Simulation summary

Crystal, Symmetry, Case, measured, Theory, Remark, Result
HfSnSe₄, No. 164, -, -, SevenNet-l3i5 (machine-learned potential), doubtful: it includes the strain energy of another functional's geometry, E_form -0.82 eV per atom
Zn₂SbBr, No. 166, -, -, DFT (r2SCAN), -, volume 23.6 A^3/atom
InMnO₃, No. 194, spin polarisation off, -, DFT-PBEsol, -, length of lattice vector a 3.201 Å; c lattice constant 12.34 Å; density ρ 6.605 g cm⁻³; average nearest-neighbor distance 1.958 Å
VMoSeTe₃, -, 2D sheet, -, DFT-PBEsol, -, calculated bandgap 0.00 eV
TiNi₂Zn, No. 47, -, -, DFT-PBE, -, K0 146 GPa
LaCu₄Ni, No. 65, biaxially strained by -2% in the (001) plane, -, DFT-PBEsol, -, volume 14.5 A^3/atom
ZrSiC₂, No. 156, -, -, DFT-PBE, doubtful, electron effective mass m* 0.79 m_e
Pd₃Ni₅Si₈, No. 6, biaxially strained by -1.5% in the (010) plane, -, PW91, -, density of states within about 0.4 eV of the Fermi energy 0.289 states/eV per atom
sodium niobate (NaNbO₃), No. 160, "under biaxial strain of +3.6% in the (112̄0) plane, other dimensions fixed", "unstrained NaNbO3 (Pbcm): smallest direct gap = 4.45 eV (295 K, spectroscopic ellipsometry)", DFT-PBE, -, calculated direct band gap 3.572 eV
2H-AuAlO₂, No. 194, -, -, DFT (r2SCAN), doubtful: it includes the strain energy of another functional's geometry, relative total energy (R3̄m phase taken as zero) -0.02 meV atom⁻¹
bcc indium, -, -, In (I4/mmm): volume = 26.14 Å³/atom (diffraction), DFT-PBE, -, volume 27.7 A^3/atom
SnSi₇, No. 8, -, -, DFT-PBEsol, -, volume 21.6 A^3/atom
CdZn₃S₄, No. 156, under uniaxial strain of +1.2% in the [11̄00] direction, -, DFT-PBEsol, -, length of lattice vector a 3.885 Å; c lattice constant 12.71 Å; density ρ 4.404 g cm⁻³; average nearest-neighbor distance 2.340 Å; shortest bond length from S to its first coordination sphere 2.309 Å; longest center-to-vertex distance in the S coordination polyhedron 2.506 Å
K₄GeCS₆, No. 189, -, -, PET-MAD-S 1.6 (machine-learned potential), -, lowest Γ-point phonon frequency excluding acoustic modes (imaginary reported as negative) 31.35 1/cm
SnSiO₄, No. 82, -, -, DFT-PBEsol, -, calculated direct band gap 3.361 eV
CsInO₂, No. 194, -, -, DFT-PBEsol, -, calculated direct band gap 2.099 eV
zircon-type thulium vanadate, -, under uniaxial strain of +1% in the [110] direction, unstrained TmVO4 (I41/amd): volume = 12.66 Å³/atom (diffraction), PET-OMat-S (machine-learned potential), -, volume 13.3 A^3/atom
SrCaPI, Pmm2, at 4.5 GPa, -, hybrid DFT (HSE06), -, calculated bandgap 1.63 eV
InGaSe₂, -, "2D sheet, ΔL/L0 = +1.6% along the in-plane direction orthogonal to a shortest lattice vector, other dimensions clamped", -, SCAN, doubtful, CBM depth below vacuum 4.49 eV
GdPd, No. 63, under uniaxial strain of -0.5% in the [010] direction, unstrained GdPd (Cmcm): volume = 22.41 Å³/atom (diffraction), DFT-PBEsol, -, volume 22.0 A^3/atom
WVAs₂Cl₂, No. 187, P = 4 GPa, -, PBE+D3(BJ), -, volume change -5.370 %
Pt3S2Se4, C2/m, -, -, optB88-vdW, doubtful: it relaxed to a cell whose proportions differ from the given one's by over 8%; without LO-TO splitting, ω_max(Γ) 307 1/cm
Mg₂Zn₃O₅, No. 44, -, -, DFT-PBEsol, -, electron effective mass m* 0.24 m_e
V₂O₂Se, No. 109, P = 4.5 GPa, -, DFT-PBEsol, -, volume 12.5 A^3/atom
ZrSnS4, P-3m1, -, -, HSE06@PBE, -, calculated bandgap 1.90 eV
Ba₄Mg₂In₂Si₃Ge, No. 42, under uniaxial strain of -0.5% in the [001] direction, -, DFT-PBEsol, -, length of lattice vector a 9.156 Å; cell length b 9.887 Å; c lattice constant 15.75 Å; density ρ 4.587 g cm⁻³; average nearest-neighbor distance 2.938 Å; shortest bond length from Ba to its first coordination sphere 3.582 Å
GeSb, Fm-3m, -, -, MACE-MPA-0 (machine-learned potential), -, volume 24.6 A^3/atom
Hf₂Sn₃O₁₀, No. 65, -, -, DFT (r2SCAN), -, orientationally averaged effective hole mass (harmonic average) 1.726 m_e
cobalt(II) sulfide (CoS), No. 129, -, CoS (P63/mmc): formation enthalpy = -82.8 kJ/mol, DFT (LDA), -, E_form -0.60 eV per atom
KNi₂In₉, No. 191, -, -, DFT-PBE, -, "calculated E_CBM − E_VBM over the mesh k-points only (may exceed the true Eg, taken as 0 if below 0.1 eV) 0.00 eV"
Na₂BiSbTe₄, No. 12, -, -, DFT (r2SCAN), -, calculated bandgap 1.10 eV
Ti₂CO, No. 166, biaxially strained by +1% in the (112̄0) plane, -, DFT-PBE, -, calculated bandgap 0.00 eV